Computed values

Crystal; Space group; System; Functional; Remark; Result; experimental value
neptunium tribromide; P63/m; -; r²SCAN; -; formation energy from the elements -2.09 eV/atom; formation enthalpy -725 kJ/mol, or -1.88 eV/atom (hexagonal, 298 K)
V2IrNi2Si4; P3m1; +2% uniaxial strain along [0001]; PBEsol+DMFT; -; "largest long-lived d-shell local moment in the paramagnetic state 0.811 μ_B; largest instantaneous d-shell magnetic moment 2.105 μ_B; quasiparticle mass enhancement factor m*/mb 1.551"; -
Ta3BC3; Imm2; -; PET-OMat-S (machine-learned potential); -; bulk modulus B0 290 GPa; -
BaAgGa6; P4/mmm; -; PET-OMat-S (machine-learned potential); without LO-TO splitting; maximum zone-center phonon frequency (no LO-TO splitting) 190 1/cm; -
TiVRh; P2/c; -; PET-MAD-S 1.6 (machine-learned potential); -; atomic volume 14.4 Å³ per atom; -
rock-salt yttrium monosulfide; Fm-3m; -; HSE06; -; bulk modulus B0 101 GPa; bulk modulus 96.9 GPa (single crystal, sound velocity at 30 MHz)
In3Al3P2As4; P3m1; +1.5% biaxial strain in the (0001) plane; vdW-DF3-opt1; -; theoretical direct band gap 0.400 eV; -
Ba5SrTi4O14; Amm2; +0.5% uniaxial strain along [001]; r²SCAN; -; "maximum first-shell bond length around strontium 2.827 Å; ⟨ε⊥⟩ -0.110 %"; -
Mg2RuFeO6; R3; R3 order with 54% unlike pairs; r²SCAN; -; "ρ 4.829 g cm⁻³; average nearest-neighbor distance 1.947 Å; lattice constant a 5.097 Å; lattice parameter c 27.65 Å"; -
Y5CoHg4; P4/mmm; at 2 GPa; r²SCAN; -; "lattice constant a 3.590 Å; lattice parameter c 18.38 Å; ρ 9.153 g cm⁻³; average nearest-neighbor distance 3.116 Å; shortest Hg–neighbor distance in the first coordination shell 3.154 Å; maximum first-shell bond length around mercury 3.809 Å"; -
BaPbHf2O6; Pmm2; +2.25% shear strain between [001] and [010]; vdW-DF-cx; -; me* 0.92 m_e; -
ZrSi4C3Ge2; Imm2; -; rev-vdW-DF2; -; atomic volume 14.8 Å³ per atom; -
Re3Se2Te4; P-6m2; -; r2SCAN+SOC; -; theoretical band gap Eg 0.00 eV; -
SnPt2S3Se3; P3m1; -; r2SCAN+rVV10; -; theoretical direct band gap 1.157 eV; -
Ag2GaAsSe4; I-4; -; SCAN+rVV10; -; "onset energy of strong light absorption (abs. coeff. 10/μm) 1.436 eV; spectral reflectance at 589 nm 37.42 %; real refractive index (589 nm) 3.604; extinction coefficient k at 589 nm 1.355; real refractive index (193 nm) 2.026; extinction coefficient k at 193 nm 1.919"; -
BaScTe2F; P4/mmm; -; LDA; -; atomic volume 26.5 Å³ per atom; -
Ti4W5; I4/mmm; -; PBEsol; -; frequency of the lowest Γ-point optical mode (negative values denote imaginary frequencies) 106.0 1/cm; -
La2OsFeSi4; Amm2; -; N12; -; atomic volume 17.7 Å³ per atom; -
Ga4AlSb5; Cm; +0.8% biaxial strain in the (11-20) plane; PBEsol; doubtful: the gap is so narrow that the bands may be crossed or inverted; theoretical band gap Eg 0.03 eV; Al0.2Ga0.8Sb (alloy, F-43m): band gap 0.94 eV (300 K, cast ingot, p-type 8.6e17 to 2.8e18 cm-3, optical)
MnCoCdSi; P4mm; -; WC; -; "DOS within ~0.2 eV of EF 0.389 states/eV per atom; mean carrier speed at the Fermi energy 4.220 10⁵ m/s; degree of spin polarisation around EF 1.14 %; largest local magnetic moment (spin contribution) 2.438 μ_B"; -
Cs2KIrO6; Fm-3m; -; LDA; doubtful: it includes the strain energy of another functional's geometry; formation energy from the elements -1.35 eV/atom; -
antiperovskite Ti3InN; -; -2.4% uniaxial strain along [001], other dimensions held; PBEsol; -; "elastic strain energy 5.050 meV atom⁻¹; uniaxial stress σ (positive in tension) -5.349 GPa"; -
TiNi6As; P4/mmm; -; HSE06; -; theoretical band gap Eg 0.00 eV; -
BaCu2O2; I41/amd; -3% biaxial strain in the (110) plane; PBEsol; -; theoretical band gap Eg 0.96 eV; -